Simulation summary

DFT-PBE run on chalcopyrite ZnGeP2 (I-42d) finished: bulk modulus B = 74 GPa [lab value: bulk modulus 79 GPa (energy-dispersive x-ray diffraction in a diamond anvil cell)]
SevenNet-l3i5 (machine-learned potential) run on HfZr2N3 (P-3m1) finished: bulk modulus B = 247 GPa
PET-OMat-S (machine-learned potential) run on IrTiGe2 (Pmn21) finished: bulk modulus B = 140 GPa
DFT-r2SCAN run on TaAl (Cmmm) finished: bulk modulus B = 168 GPa
PET-OMat-S (machine-learned potential) run on Mo2NbTaC2 (P3m1), P3m1-ordered, unlike-pair fraction 30% finished: bulk modulus B = 241 GPa
MACE-MPA-0 (machine-learned potential) run on ordered PdSi0.25Ge0.75 (Pm) finished: bulk modulus B = 116 GPa
SevenNet-l3i5 (machine-learned potential) run on NaLiSe2 (P63/mmc) finished: bulk modulus B = 22 GPa
SevenNet-0 (machine-learned potential) run on SiGe (Pmm2) finished: bulk modulus B = 71 GPa
Stillinger-Weber (force field) run on Cd3ZnSeTe3 (R3m) finished: bulk modulus B = 49 GPa
DFT-PBEsol run on diamond-cubic Ge (Fd-3m) finished: bulk modulus B = 69 GPa [lab value: bulk modulus 75 GPa (diamond, 300 K)]
MACE-MPA-0 (machine-learned potential) run on ZrHfGe2O8 (P2) finished: bulk modulus B = 162 GPa
DFT-PBE run on ordered Ga0.25Sc0.75N (P4/mmm) finished: bulk modulus B = 195 GPa
EAM (force field) run on PtNi5 (C2/m) finished: bulk modulus B = 202 GPa
DFT-PBEsol run on Ga4CdMgO8 (F-43m) finished: bulk modulus B = 174 GPa
DFT (LDA) run on ordered ZnS0.5Se0.5 (R3m) finished: bulk modulus B = 78 GPa
PET-OMat-S (machine-learned potential) run on FeSi-type RuSi (P213) finished: bulk modulus B = 192 GPa